Relaxed structures from a DFT study of Ca on Bi's site in SrBi2Ta2O9 (Cmc21)

They can include metastable forms and reference structures, such as a clean host or a free molecule. Learned potentials proposed many of the starting structures, and made any amorphous part.

A periodic cell (Bi15CaO72Sr8Ta16, charge +1), relaxed in DD-RSH-CAM with forces of up to 0.13 eV/Å left:
112
Lattice="0 0 -11.1166 0 11.1055 -5.5583 12.5713 -2.7764 0" pbc="T T T"
O 10.486 8.378 -15.494
O 1.706 8.387 -15.429
O 6.234 8.413 -15.063
O 8.677 4.551 -14.179
O 12.555 3.953 -14.11
O 3.896 7.271 -14.111
Ta 10.515 4.187 -14.014
Ta 2.066 6.971 -13.998
Sr 12.566 6.964 -13.999
Bi 7.521 6.828 -13.5
Bi 5.04 9.531 -13.43
Bi 4.974 4.032 -13.33
O 10.478 2.737 -12.722
O 2.025 5.515 -12.735
O 10.869 5.526 -12.655
O 1.673 8.31 -12.651
O 10.54 8.307 -12.719
O 6.391 5.398 -12.36
O 6.25 8.164 -12.329
O 6.182 2.611 -12.205
O 3.827 3.76 -11.451
O 8.709 0.909 -11.378
O 8.666 6.655 -11.39
O 12.549 1.648 -11.325
O 12.552 7.179 -11.291
O 3.904 9.36 -11.334
Sr 0.001 1.371 -11.215
Ta 10.525 1.39 -11.225
Ta 2.03 4.159 -11.238
Sr 12.563 4.184 -11.218
Ta 10.53 6.973 -11.231
Ta 2.094 9.726 -11.239
O 6.293 2.877 -10.814
Bi 7.758 4.601 -10.766
Ca 4.774 1.223 -10.731
Bi 7.506 -1.205 -10.573
Bi 5.049 7.104 -10.616
O 2.142 0.103 -9.993
O 2.056 5.608 -9.954
O 10.91 0.041 -9.875
O 1.651 2.831 -9.879
O 10.49 2.819 -9.931
O 10.834 5.59 -9.889
O 1.686 8.38 -9.88
O 10.465 8.396 -9.931
O 6.404 5.695 -9.599
O 6.249 8.46 -9.55
O 6.271 0.029 -9.436
O 0.003 1.146 -8.569
O 3.888 1.777 -8.616
O 12.568 3.974 -8.56
O 3.907 7.291 -8.591
Ta 10.541 -1.36 -8.458
O 8.689 -0.989 -8.53
Ta 2.09 1.428 -8.457
Sr 0.001 4.21 -8.452
O 8.665 4.537 -8.535
Ta 2.061 6.971 -8.473
Sr 0.002 9.73 -8.451
Ta 10.496 4.19 -8.437
Bi 7.544 1.076 -7.852
Bi 7.516 6.684 -7.803
Bi 5.01 9.476 -7.825
Bi 4.951 3.93 -7.714
O 2.053 -0.044 -7.178
O 10.541 2.743 -7.155
O 2.031 5.525 -7.183
O 10.523 8.297 -7.158
O 10.928 -0.015 -7.102
O 1.68 2.758 -7.102
O 10.9 5.538 -7.097
O 1.709 8.311 -7.098
O 6.204 2.542 -6.818
O 6.361 -0.236 -6.715
O 6.26 5.381 -6.724
O 6.202 8.128 -6.744
O 3.898 3.88 -5.89
O 8.679 1 -5.845
O 0.019 4.407 -5.752
O 8.674 6.549 -5.779
O 3.916 9.464 -5.803
Sr 0.015 1.382 -5.679
Ta 10.495 1.377 -5.682
Ta 2.01 4.189 -5.677
Sr 12.568 4.176 -5.669
Ta 10.494 6.936 -5.667
Ta 2.055 9.72 -5.673
O 0.013 9.959 -5.736
Bi 7.531 -1.279 -5.093
Bi 5.023 7.077 -5.066
Bi 5.071 1.518 -4.958
Bi 7.541 4.309 -4.996
O 2.068 0.068 -4.396
O 10.499 2.812 -4.385
O 2.057 5.616 -4.392
O 10.891 0.041 -4.329
O 1.721 2.829 -4.328
O 10.898 5.593 -4.325
O 6.366 0.106 -3.982
O 6.33 5.72 -3.99
O 6.23 2.926 -3.921
O 12.559 -1.616 -3.021
O 3.908 1.742 -2.954
Ta 10.543 -1.364 -2.882
O 8.68 -0.924 -2.935
Ta 2.06 1.413 -2.896
Sr 12.563 1.428 -2.893
Bi 7.657 0.983 -2.262
O 2.04 -0.027 -1.619
O 1.625 2.742 -1.553
O 10.935 -0.022 -1.547
O 6.293 -0.187 -1.172

A periodic cell (Bi15CaO72Sr8Ta16, net moment 1 μB), relaxed in DD-RSH-CAM with forces of up to 0.13 eV/Å left:
112
Lattice="0 0 -11.1166 0 11.1055 -5.5583 12.5713 -2.7764 0" pbc="T T T"
O 1.679 8.358 -15.461
O 10.465 8.374 -15.514
O 6.225 8.489 -15.122
O 8.662 4.537 -14.153
O 3.887 7.29 -14.154
O 12.554 3.923 -14.124
Ta 10.495 4.181 -14.031
Ta 2.055 6.941 -14.039
Sr 0.003 9.742 -14.028
Bi 5.038 3.971 -13.376
Bi 7.545 6.723 -13.37
Bi 4.981 9.477 -13.394
O 10.498 2.737 -12.742
O 2.06 5.508 -12.731
O 10.879 5.527 -12.686
O 1.665 8.295 -12.69
O 10.509 8.302 -12.737
O 6.243 2.633 -12.336
O 6.316 5.394 -12.321
O 6.213 8.134 -12.329
O 3.874 3.707 -11.371
O 8.674 6.618 -11.375
O 3.874 9.329 -11.389
O -0.001 9.957 -11.359
Sr 12.559 -1.395 -11.25
O 8.661 1.032 -11.34
O 12.559 1.627 -11.335
Ta 2.065 4.144 -11.255
Sr 0.004 6.93 -11.263
Ta 10.508 6.944 -11.258
Ta 2.05 9.713 -11.262
Ta 10.505 1.388 -11.248
Ca 5.05 1.598 -10.67
Bi 7.548 -1.205 -10.579
Bi 5.035 7.085 -10.634
Bi 7.579 4.296 -10.548
O 2.062 0.048 -9.965
O 10.493 2.828 -9.959
O 2.078 5.582 -9.951
O 10.524 8.363 -9.951
O 10.896 0.033 -9.913
O 1.646 2.806 -9.9
O 10.917 5.591 -9.919
O 1.675 8.36 -9.906
O 6.312 5.682 -9.554
O 6.226 8.461 -9.572
O 6.351 0.114 -9.433
O 6.445 2.946 -9.373
O 12.548 -1.625 -8.574
O 8.683 -0.951 -8.577
O 3.882 1.76 -8.628
O 8.712 4.598 -8.607
O 0.006 6.722 -8.6
O 3.889 7.319 -8.58
Ta 10.53 -1.365 -8.47
Ta 2.094 1.417 -8.486
Sr 0.011 4.192 -8.485
Ta 10.548 4.206 -8.48
Ta 2.062 6.964 -8.479
Sr 0.002 9.763 -8.482
Bi 5.124 3.923 -7.958
Bi 7.404 1.096 -7.833
Bi 7.557 6.723 -7.844
Bi 5.014 9.512 -7.789
O 2.059 -0.033 -7.183
O 10.567 2.773 -7.192
O 2.011 5.52 -7.169
O 10.537 8.293 -7.172
O 10.914 -0.019 -7.129
O 1.668 2.761 -7.12
O 10.925 5.542 -7.128
O 1.66 8.306 -7.124
O 6.214 2.527 -6.765
O 6.37 5.328 -6.804
O 6.233 8.135 -6.768
O 6.253 -0.223 -6.709
O 8.647 1.106 -6.043
O 8.683 6.564 -5.851
O 3.899 3.812 -5.769
O 3.878 9.387 -5.838
Sr 12.565 -1.395 -5.693
Ta 10.55 1.405 -5.723
O 12.514 1.613 -5.744
Ta 2.11 4.148 -5.707
Sr 0.005 6.926 -5.687
Ta 10.509 6.936 -5.687
O 12.563 7.179 -5.748
Ta 2.039 9.714 -5.694
Bi 7.539 4.319 -5.066
Bi 5.055 7.094 -5.066
Bi 7.492 -1.259 -5.011
Bi 5.018 1.546 -5.025
O 2.044 0.038 -4.396
O 10.766 0.036 -4.365
O 1.667 2.808 -4.351
O 10.455 2.815 -4.409
O 2.034 5.591 -4.4
O 10.886 5.579 -4.346
O 6.323 0.152 -3.962
O 6.231 2.932 -3.998
O 6.346 5.709 -4.02
O 12.547 -1.579 -3.029
O 8.632 -1.126 -3.002
O 3.877 1.738 -3.004
Ta 10.475 -1.376 -2.909
Ta 2.039 1.413 -2.921
Sr 12.552 1.397 -2.921
Bi 7.489 1.208 -2.195
O 2.01 -0.029 -1.621
O 10.86 -0.02 -1.573
O 1.648 2.752 -1.566
O 6.256 -0.137 -1.101

A periodic cell (Bi15CaO72Sr8Ta16, charge -1), relaxed in DD-RSH-CAM with forces of up to 0.11 eV/Å left:
112
Lattice="0 0 -11.1166 0 11.1055 -5.5583 12.5713 -2.7764 0" pbc="T T T"
O 10.522 8.354 -15.51
O 1.674 8.354 -15.448
O 6.217 8.484 -15.128
O 8.682 4.534 -14.157
O 3.89 7.285 -14.173
O -0.001 6.701 -14.099
Ta 10.507 4.174 -14.026
Ta 2.067 6.944 -14.025
Sr 0.004 9.734 -14.014
Bi 5.07 9.575 -13.451
Bi 5.018 3.967 -13.387
Bi 7.536 6.744 -13.398
O 1.645 2.738 -12.666
O 10.5 2.73 -12.727
O 2.066 5.498 -12.728
O 10.895 5.515 -12.669
O 1.686 8.288 -12.669
O 10.536 8.283 -12.731
O 6.237 8.176 -12.361
O 6.237 2.643 -12.348
O 6.323 5.402 -12.33
O 3.87 3.705 -11.377
O 8.688 6.609 -11.385
O 3.895 9.349 -11.36
O 8.665 1.03 -11.336
O 12.56 1.624 -11.329
Ta 2.074 9.709 -11.252
O 0.009 9.947 -11.339
Sr 12.56 -1.408 -11.236
Ta 10.504 1.378 -11.242
Ta 2.062 4.139 -11.245
Sr 0.009 6.924 -11.245
Ta 10.515 6.932 -11.247
Ca 5.035 1.594 -10.675
Bi 5.042 7.178 -10.656
Bi 7.515 -1.172 -10.6
Bi 7.529 4.332 -10.593
O 2.078 0.042 -9.964
O 2.073 5.579 -9.951
O 10.89 0.028 -9.892
O 1.649 2.803 -9.89
O 10.501 2.816 -9.944
O 10.911 5.577 -9.898
O 1.677 8.353 -9.896
O 10.529 8.36 -9.945
O 6.341 5.755 -9.572
O 6.226 8.532 -9.57
O 6.311 0.093 -9.464
O 6.364 2.994 -9.419
O 12.568 -1.629 -8.561
O 8.687 -1.059 -8.602
O 3.882 1.78 -8.615
O 8.709 4.59 -8.59
O 0.007 6.697 -8.566
O 3.891 7.318 -8.598
Ta 10.517 -1.383 -8.467
Ta 2.088 1.407 -8.475
Sr 0.001 4.173 -8.452
Ta 10.526 4.18 -8.464
Ta 2.071 6.949 -8.472
Sr 0.008 9.736 -8.469
Bi 7.467 1.215 -7.926
Bi 5.07 3.938 -7.934
Bi 7.538 6.743 -7.867
Bi 5.028 9.529 -7.845
O 2.068 -0.049 -7.181
O 10.513 2.736 -7.169
O 2.06 5.506 -7.171
O 10.518 8.276 -7.172
O 10.888 -0.037 -7.11
O 1.674 2.737 -7.11
O 10.927 5.515 -7.109
O 1.675 8.288 -7.114
O 6.317 -0.151 -6.755
O 6.191 2.575 -6.763
O 6.365 5.351 -6.81
O 6.218 8.148 -6.791
O 8.68 1.013 -5.777
O 12.566 1.608 -5.774
O 3.882 3.771 -5.772
O 8.692 6.549 -5.824
O 3.889 9.343 -5.813
O 0.009 9.951 -5.774
Sr 0 1.373 -5.685
Ta 10.495 1.373 -5.687
Ta 2.071 4.145 -5.691
Sr 0.007 6.907 -5.677
Ta 10.513 6.923 -5.69
Ta 2.057 9.702 -5.687
Bi 7.54 -1.141 -5.068
Bi 5.016 1.599 -5.082
Bi 7.526 4.354 -5.082
Bi 5.025 7.117 -5.082
O 2.06 0.038 -4.389
O 10.521 2.81 -4.385
O 2.04 5.586 -4.39
O 10.893 0.018 -4.33
O 1.665 2.797 -4.33
O 10.907 5.573 -4.335
O 6.331 0.196 -3.98
O 6.214 2.96 -4.006
O 6.343 5.729 -4.025
O 12.569 -1.628 -2.987
O 8.675 -1.049 -3.031
O 3.88 1.778 -2.995
Ta 10.5 -1.378 -2.906
Ta 2.054 1.403 -2.908
Sr 12.562 1.401 -2.911
Bi 7.491 1.231 -2.246
O 2.067 -0.048 -1.616
O 10.882 -0.035 -1.548
O 6.269 -0.13 -1.178

A periodic cell (Bi15CaO72Sr8Ta16, net moment 1 μB), relaxed in DD-RSH-CAM:
112
Lattice="0 0 -11.1166 0 11.1055 -5.5583 12.5713 -2.7764 0" pbc="T T T"
O 10.507 8.366 -15.504
O 1.686 8.367 -15.446
O 6.212 8.47 -15.12
O 8.677 4.502 -14.177
O 3.896 7.284 -14.173
O 0.003 6.701 -14.123
Ta 10.515 4.171 -14.037
Ta 2.07 6.951 -14.026
Sr 12.562 6.955 -14.023
Bi 5.055 9.561 -13.453
Bi 5.006 3.943 -13.369
Bi 7.513 6.753 -13.412
O 10.504 2.735 -12.731
O 2.062 5.502 -12.74
O 10.889 5.518 -12.684
O 1.69 8.294 -12.677
O 10.533 8.294 -12.73
O 6.228 8.158 -12.362
O 6.228 2.631 -12.313
O 6.327 5.385 -12.341
O 3.866 3.702 -11.386
O 8.684 6.57 -11.38
O 0.009 9.949 -11.355
O 8.662 1.036 -11.343
O 12.561 1.625 -11.332
Sr 0.005 6.932 -11.252
Ta 10.516 6.932 -11.253
O 3.895 9.353 -11.35
Ta 2.072 9.718 -11.259
Sr 12.56 -1.4 -11.249
Ta 10.506 1.386 -11.245
Ta 2.06 4.149 -11.248
Ca 4.98 1.582 -10.662
Bi 5.005 7.184 -10.654
Bi 7.475 -1.189 -10.618
Bi 7.531 4.41 -10.619
O 2.162 0.079 -9.973
O 2.075 5.596 -9.963
O 10.89 0.028 -9.898
O 1.645 2.812 -9.9
O 10.509 2.815 -9.942
O 10.91 5.584 -9.908
O 1.67 8.368 -9.907
O 10.532 8.359 -9.949
O 6.344 5.797 -9.601
O 6.218 8.516 -9.565
O 6.294 0.084 -9.451
O 6.301 3.045 -9.415
O 8.687 -1.024 -8.557
O 0.018 1.14 -8.577
O 12.569 3.951 -8.582
O 8.707 4.605 -8.603
O 3.884 7.346 -8.595
Ta 10.516 -1.376 -8.474
Ta 2.064 1.423 -8.473
Sr 12.559 1.424 -8.486
O 3.874 1.89 -8.544
Ta 10.52 4.194 -8.47
Ta 2.054 6.976 -8.482
Sr 0.003 9.752 -8.471
Bi 7.521 1.119 -7.896
Bi 7.508 6.735 -7.87
Bi 5.08 3.81 -7.812
Bi 5.002 9.51 -7.829
O 2.083 -0.032 -7.188
O 10.527 2.746 -7.169
O 2.014 5.534 -7.193
O 10.557 8.291 -7.17
O 10.922 -0.022 -7.122
O 1.632 2.753 -7.12
O 10.924 5.534 -7.112
O 1.669 8.311 -7.12
O 6.32 5.324 -6.827
O 6.21 8.145 -6.777
O 6.334 -0.197 -6.736
O 6.241 2.506 -6.718
O 3.899 3.847 -5.994
O 8.687 0.994 -5.804
O 0.027 4.4 -5.761
O 8.684 6.569 -5.818
O 3.887 9.331 -5.824
Sr 0.001 1.366 -5.685
Ta 10.49 1.372 -5.7
Ta 2.013 4.174 -5.72
Sr 0.002 6.938 -5.687
Ta 10.496 6.932 -5.692
Ta 2.055 9.716 -5.68
O 0.024 9.963 -5.734
Bi 5.008 7.104 -5.072
Bi 7.552 -1.211 -5.041
Bi 5.061 1.495 -5.027
Bi 7.534 4.32 -5.035
O 2.064 0.046 -4.397
O 1.752 2.818 -4.355
O 10.523 2.804 -4.397
O 2.083 5.594 -4.413
O 10.901 0.025 -4.344
O 10.895 5.578 -4.342
O 6.349 0.159 -3.977
O 6.214 2.937 -3.992
O 6.337 5.719 -4.022
O 8.682 -1.068 -3.031
O 0.015 1.18 -3.016
O 3.909 1.732 -2.97
Ta 10.51 -1.372 -2.911
Ta 2.067 1.403 -2.907
Sr 0 4.176 -2.909
Bi 7.496 1.232 -2.194
O 2.061 -0.039 -1.618
O 10.881 -0.024 -1.558
O 1.657 2.748 -1.567
O 6.258 -0.139 -1.147
